Computed values

Crystal, Space group, Case, Functional, Remark, Result, expt.
Cs2RbInF6, Fm-3m, -, HSE06, -, computed smallest direct gap 7.796 eV, -
Co₃Ir₂Si₅, #12, -, HSE06, doubtful: it includes the strain energy of another functional's geometry, formation enthalpy -0.30 eV/atom, -
CuEuFS, #129, -, ωB97X, -, largest local magnetic moment (spin contribution) 6.730 μB, -
LiAgPb2Cl6, R3, -, r²SCAN, -, average electron effective mass 1.40 m₀, -
Cd₃HgSe₂Te₂, #38, -, HSE06, -, a-axis length 4.505 Å; lattice parameter b 9.003 Å; lattice parameter c 12.69 Å; density ρ 6.136 g/cm³; average nearest-neighbour interatomic distance 2.721 Å, -
MoAu8, I4/mmm, on the lattice of MoIr8, HSE06, -, magnetic moment 0.36 μB/atom, -
CoNi₄PdPt₂Si₄, #38, -0.5% isotropic strain within the (001) plane, SOGGA11, -, volume per atom 12.8 Å³/atom, -
AgS₂Sb, #62, +0.5% isotropic strain within the (010) plane, r²SCAN, -, volume per atom 24.0 Å³/atom, unstrained AgS2Sb (C2/c): volume = 23.17 Å³/atom (diffraction)
Ca2Al2Te5, P-3m1, -0.8% biaxial strain in the (0001) plane, HSE06+D3, -, computed Eg 1.13 eV, -
AsK₂PPb₂, #160, -, HSE06, -, computed smallest direct gap 0.904 eV; hole effective mass mh* harmonically averaged over directions 0.425 m₀, -
Pb3Sn2HgTe6, C2/m, -, PBEsol, -, density ρ 8.020 g/cm³; average nearest-neighbour interatomic distance 3.118 Å; a-axis length 19.59 Å; lattice parameter b 4.470 Å; lattice parameter c 8.865 Å; lattice angle β of the conventional cell 103.2 degrees, -
NiSe₄W, #13, -, PBEsol, -, formation enthalpy -0.23 eV/atom, -